| Compound | Symmetry | Theory | Cell volume per atom [Å³/atom] | measured |
|---|---|---|---|---|
| alpha-Sn | - | PBE | 36.8 | volume = 34.19 Å³/atom (diffraction) |
| κ-Fe3AlC | Pm-3m | PBEsol | 10.2 | - |
| rhombohedral SnGeSe$_2$ | R$\bar{3}$m, #166 | CHGNet 0.3.0 (machine-learned potential) | 25.1 | - |
| tetragonal Na$_2$Ni$_2$CS | P4mm, #99 | LDA | 16.0 | - |